First-principles data

* Ag: GFN1-xTB (tight binding) average volume per atom 18.9 Å³/atom; vs measured: volume 17.06 Å³/atom (diffraction)